Calculated properties

α-CF$_{4}$, external pressure of 1 GPa
functional: rVV10
remark: doubtful: two programs disagree under rVV10
atomic volume: 11.6 Å³/atom
observed: CF4 (C2/c) at ambient pressure: volume 13.28 Å³/atom (diffraction)

Ba2NiPtRu2Ge4 [P-4m2]
functional: PBEsol
atomic volume: 20.4 Å³/atom

Zn$_{7}$CdS$_{8}$ [P3m1]
functional: r2SCAN
atomic volume: 20.3 Å³/atom

Rb$_{2}$SI$_{4}$ [I4/mmm]
functional: HSE06
atomic volume: 47.8 Å³/atom

CdS [P3$_{1}$21]
functional: r2SCAN
remark: doubtful
atomic volume: 22.4 Å³/atom
observed: CdS (F-43m): volume 24.81 Å³/atom (diffraction)

NiRuIrSi$_{3}$ [Pm]
functional: HSE06
atomic volume: 12.6 Å³/atom

Te2Se [P63mc], -1.5% uniaxial strain along [0001]
functional: rev-vdW-DF2
atomic volume: 29.8 Å³/atom

Na3VSSe3 [R3m]
functional: HSE06
atomic volume: 43.1 Å³/atom

Zr$_{2}$Mn$_{2}$CSi$_{2}$ [I4/mmm]
functional: PBEsol
atomic volume: 13.6 Å³/atom

KAsZr$_{2}$O$_{6}$ [Amm2], external pressure of 6 GPa
functional: PBEsol
atomic volume: 13.5 Å³/atom

anti-La2O3-type Mg$_{3}$N$_{2}$, under biaxial strain of +1.5% in the (11$\bar{2}$0) plane
functional: BLYP
atomic volume: 12.2 Å³/atom

alpha-TeO$_{2}$ [P4$_{1}$2$_{1}$2], uniaxial strain ∥ [001]: +1%
functional: HSE06
atomic volume: 15.3 Å³/atom
observed: unstrained TeO2 (P41212): volume 14.66 Å³/atom (diffraction)